Simulation summary

Task: estimate the r2SCAN meta-GGA result for trigonal F6 Ga1 Li1 Ni1 (space group P-31c, trigonal).
Answer: maximum site-projected spin moment 1.790 Bohr magnetons

Q: What does PET-OMat-S (machine-learned potential) give for marcasite-type OsSb2 (+2% uniaxial strain parallel to [100]) (remark: without LO-TO splitting)?
A: The top zone-centre optical mode is 222 1/cm.

Q: What does GGA-PBE give for monoclinic H2 Ni1 O5 S1 (space group C2/c, monoclinic) (+2% uniaxial strain parallel to [001])?
A: The total magnetic moment per atom is 0.2 μB/atom.

Q: What does CHGNet 0.3.0 (machine-learned potential) give for theta-Al2O3 (space group C2/m) (+0.8% biaxial strain in the (001) plane)?
A: The strain energy is 1.050 meV atom⁻¹ and the ⟨σ∥⟩ (tension positive) is 2.226 GPa.

Q: What does PBE+D3(BJ) give for orthorhombic Cl5 Nb1 (space group Immm, orthorhombic)?
A: The volume per atom is 25 Å³/atom.
In experiments on Cl5 Nb1 (C2/m), the volume is 26.79 Å³/atom (diffraction).

Task: estimate the CHGNet 0.3.0 (machine-learned potential) result for ZrTiSi2 (space group Pmc21) (-1% uniaxial strain along [100]).
Answer: strain energy 0.347 meV atom⁻¹ and axial stress under uniaxial loading (tensile positive) -0.664 GPa

Q: What does GGA-PBEsol give for trigonal Mg3 S2 Se2 Zn1 (space group P3m1, trigonal) (in the Cd3ZnS2Se2 lattice)?
A: The CBM effective mass is 0.20 m_0.

Q: What does GGA-PBEsol give for hexagonal C1 Li6 Se1 (space group P-6m2, hexagonal) (at 3 GPa) (remark: doubtful)?
A: The volume per atom is 12 Å³/atom.

Task: estimate the AM05 result for monoclinic B4 Ti3 V1 (space group Pm, monoclinic) (biaxially strained by +3% in the (001) plane).
Answer: calculated bandgap energy 0.0 eV

Q: What does GGA-PBE give for rhombohedral Ag6 Mo1 O8 Si1 (space group R3, rhombohedral)?
A: The volume per atom is 16 Å³/atom.

Task: estimate the r2SCAN meta-GGA result for LiOH (space group P4/nmm) (+2% biaxial strain in the (001) plane).
Answer: hole effective mass (harmonic mean over directions) 1.851 m_0

Task: estimate the GGA-PBE result for diamond-cubic Si (space group Fd-3m, cubic) (at 8 GPa).
Answer: calculated bandgap energy 0.6 eV
Experimentally, Si (diamond, Fd-3m) at ambient pressure has a band gap of 1.14 eV.

Q: What does GGA-PBEsol give for cubic F3 Nb1 Rb1 (space group Pm-3m, cubic) (+2.4% uniaxial strain parallel to [110])?
A: The density of states N(E) averaged over approximately EF ± 0.2 eV is 1.212 states/eV per atom.

Task: estimate the PET-OMAD-S (machine-learned potential) result for tetragonal As1 Nb1 (space group I41md, tetragonal).
Answer: VRH shear modulus G 74.95 GPa, aggregate Young's modulus Y (VRH) 193.7 GPa, C11 241.5 GPa, C12 147.6 GPa, C13 111.0 GPa and C33 195.4 GPa

Q: What does GGA-PBE give for tetragonal As5 Ga1 In4 (space group I-4m2, tetragonal)?
A: The formation energy is -0.2 eV/atom.

Q: What does r2SCAN meta-GGA give for cubic Ca1 O6 Sr1 Zr2 (space group Fm-3m, cubic)?
A: The calculated bandgap energy is 3.9 eV.